Calculated properties

cupric oxide (CuO) (P4_2/mmc), +0.75% biaxial strain in the (110) plane by DFT (PBEsol) -> volume 10.8 Å³ per atom; vs experimental value: unstrained CuO (C2/c): volume = 9.85 Å³/atom (diffraction)
Mo3Si2 (P4/mbm) by r2SCAN meta-GGA -> elastic constant C33 325.7 GPa, elastic constant C44 158.3 GPa, Poisson's ratio (Hill average) 0.320, longitudinal speed of sound in a polycrystal 6.835 km/s, transverse speed of sound in a polycrystal 3.514 km/s, elastic Debye temperature 483.6 K
α-vanadium(V) oxide (Pmmn) by rev-vdW-DF2 -> volume 12.7 Å³ per atom; vs experimental value: volume = 12.80 Å³/atom (292 K, diffraction)
Co5Al3 (Cmmm) by DFT (PBEsol) -> volume 11.1 Å³ per atom
MnO3Cl (Cmc2_1), at 6 GPa by HSE06+D3 -> lattice constant a 6.454 Å, lattice constant b 9.541 Å, lattice constant c 4.592 Å, density 3.251 g/cm³, mean distance to the nearest neighbour 1.650 Å, shortest distance from Cl to its first shell of neighbours 2.049 Å; vs experimental value: MnO3Cl (Cmc21): a = 7.154, b = 10.083, c = 5.009 Å (single crystal, single-crystal X-ray diffraction, on the paper's own axes)
MgLu3Rh3Cu2 (Amm2), +1.6% biaxial strain in the (001) plane by PET-OMat-S (machine-learned potential) -> volume 18.4 Å³ per atom
CoNi2Ga3 (P4/mmm) by SevenNet-0 (machine-learned potential) -> bulk modulus 158 GPa
Ba2Pt3CuSn4 (P-4m2) by MS-PBEl -> density of states within about 0.2 eV of the Fermi level 0.488 states/eV per atom
Cs4CdSc2Cl12 (R-3m), +3.38% shear strain between [11-20] and [1-100] by r2SCAN meta-GGA (remark: doubtful) -> hole mass (harmonic mean over directions) 1.799 m_e
MnAl (Imma), spins ferromagnetic by HSE06 hybrid DFT -> density of states within about 0.4 eV of the Fermi level 0.305 states/eV per atom, spin polarisation near the Fermi level -29.42 %, largest spin moment on one atom 3.404 μB; vs experimental value: MnAl (τ, P4/mmm): ordered moment = 1.94 μB (for Mn)
Tl2NbBr6 (C2/m) by r2SCAN meta-GGA -> lattice constant a 12.67 Å, lattice constant b 7.395 Å, lattice constant c 7.575 Å, density 5.684 g/cm³, mean distance to the nearest neighbour 2.748 Å, β of the conventional cell 126.1 °
Na2ZrSeO6 (R-3), +1% biaxial strain in the (0001) plane by HSE06 hybrid DFT -> calculated band gap 3.67 eV
NiCo5Ge3 (P6_3/mcm), at 2 GPa by r2SCAN meta-GGA (remark: doubtful) -> volume 11.3 Å³ per atom
ordered SnS0.5Se0.25Te0.25 (R3m) by HSE06 hybrid DFT -> calculated smallest direct gap 0.360 eV
BaAg2SiO3Se (Cmm2), -1% biaxial strain in the (100) plane by DFT (PBEsol) (remark: doubtful) -> hole mass (harmonic mean over directions) 1.334 m_e
IrHgS4 (P2/m) by r2SCAN+D3(BJ)-ATM+SOC -> volume 19.3 Å³ per atom
PbCd3SeTe3 (Pmm2), +1% biaxial strain in the (001) plane by HSE06 hybrid DFT -> longest distance from Se to its first shell of neighbours 2.934 Å, strain normal to the (001) plane -1.393 %
ScPbIO6 (P312), on the lattice of GaPbIO6 by TASK -> calculated smallest direct gap 3.130 eV
C12H14N4O6Zn (P-1) by PBEsol+D3 (remark: doubtful: it includes the strain energy of another functional's geometry) -> formation energy -0.51 eV per atom
ZrMoS4 (C2/m) by r2SCAN+D3(BJ) -> mean distance from the Mo site to its 6 nearest neighbours 2.446 Å
Cu3Fe2Co (Pm), at 2 GPa by MACE-MPA-0 (machine-learned potential) (remark: doubtful) -> volume 11.6 Å³ per atom
HfZrSeO5 (Pm) by HSE06+D3(BJ) -> calculated band gap 1.97 eV
Cu3AgZn2Si2S8 (C2) by PET-OMAD-S (machine-learned potential) (remark: without LO-TO splitting) -> highest zone-center phonon 506 cm⁻¹
Ga2SeTe2 (Imm2), +0.75% uniaxial strain along [100] by HSE06 hybrid DFT -> calculated smallest direct gap 1.945 eV, energy relative to the unstrained cell 0.286 meV/atom, uniaxial stress, positive in tension 0.493 GPa; vs experimental value: unstrained Ga2SeTe2 (defect zincblende with ordered vacancy planes, F-43m): band gap = 1.22 eV (optical transmission and reflectance)
ordered Sr1.5Ca1.5Zn (P2/m) by BEEF-vdW (remark: doubtful: it includes the strain energy of another functional's geometry) -> energy relative to the Pmma order -0.353 meV/atom
TaNb2BiO10 (Cm), at 8 GPa by PET-OMat-S+D3(BJ) (machine-learned potential) -> volume 12.9 Å³ per atom
Au2CuPbTe4 (I-42m) by DFT (PBEsol) -> lattice constant a 6.256 Å, lattice constant c 12.41 Å, density 8.036 g/cm³, mean distance to the nearest neighbour 2.619 Å
HfNbZn6 (P4/mmm) by SevenNet-l3i5 (machine-learned potential) -> bulk modulus 119 GPa
NaScBi2O6 (R3) by DFT (PBEsol) (remark: doubtful) -> mean electronic relative permittivity 6.983, long-wavelength refractive index (mean over directions) 2.643
RuCoSi (P4/nmm) by SevenNet-l3i5 (machine-learned potential) -> shear modulus (Hill average) 55.85 GPa, Young's modulus (Hill average) 149.4 GPa, elastic constant C11 190.3 GPa, elastic constant C12 119.5 GPa, elastic constant C13 127.2 GPa, elastic constant C33 268.6 GPa
GdCu2P2 (I4/mmm) by HSE06 hybrid DFT -> density of states within about 0.2 eV of the Fermi level 0.241 states/eV per atom, spin polarisation near the Fermi level 3.61 %, largest spin moment on one atom 6.907 μB
NbMoCo8Al2 (P3m1) by r2SCAN meta-GGA -> density of states within about 0.4 eV of the Fermi level 0.947 states/eV per atom, spin polarisation near the Fermi level -40.02 %, largest spin moment on one atom 1.853 μB